DFT results

* GeN₄Si₂ (space group R3m), +2.4% [11̄00] uniaxial strain: GGA-PBE electron band mass 0.38 m_e
* γ-O₈P₂Zn₃ (space group P2₁/c), +1% [010] uniaxial strain: DFT-LDA computed minimum direct band gap 4.035 eV
* CdPbTe₂ (space group P3m1), lattice parameters set to CdHgTe₂ values: revPBE computed band-gap energy 0.00 eV
* AlB₂GaN₄ (space group Amm2), +2% [001] uniaxial strain: GW (G0W0 from PBEsol) computed minimum direct band gap 4.630 eV
* AsGa₄PSb₂ (space group P3m1), lattice parameters set to In₄PAsSb₂ values: PET-MAD-S 1.6 (machine-learned potential) incompressibility 23 GPa
* Se₆SnWZr (space group P3m1): PBE+rVV10L computed band-gap energy 0.00 eV
* GdGaO₃ (gadolinium orthogallate) (space group C2/m): GGA-PBEsol isotropic shear modulus μ (Hill approximation) 53.69 GPa, isotropic Young's modulus in the Voigt–Reuss–Hill (VRH) scheme 143.3 GPa, largest local magnetic moment (spin contribution) 6.786 μB
* NbTi₅ (space group Pmmm), under biaxial strain of +2.4% in the (010) plane, other dimensions fixed: GGA-PBE density of states within about 0.2 eV of the Fermi energy 1.872 states/eV per atom, average in-plane stress (tensile positive) 5.349 GPa
* delafossite CuInO2 (space group R-3m), +2.25% biaxial strain in the (0001) plane: PW91 (remark: without LO-TO splitting) ω_max(Γ) 621 cm^-1 [expt.: unstrained CuInO2 (3-layer polytype, R-3m): highest zone-centre phonon 678 cm⁻¹ (powder, Raman)]
* AlAs₃GaIn (space group P3m1), +0.75% [112̄0] uniaxial strain: SevenNet-0 (machine-learned potential) cell volume per atom 25.6 Å³ per atom
* beta-BiPd, under biaxial strain of +1.6% in the (100) plane, other dimensions fixed: WC computed band-gap energy 0.00 eV [expt.: unstrained BiPd (orthorhombic, Cmc21): band gap 0 eV (a metal, no gap)]
* CdMgSSe (space group P3m1), +2.4% [112̄0] uniaxial strain: GLLB-SC electron band mass 0.21 m_e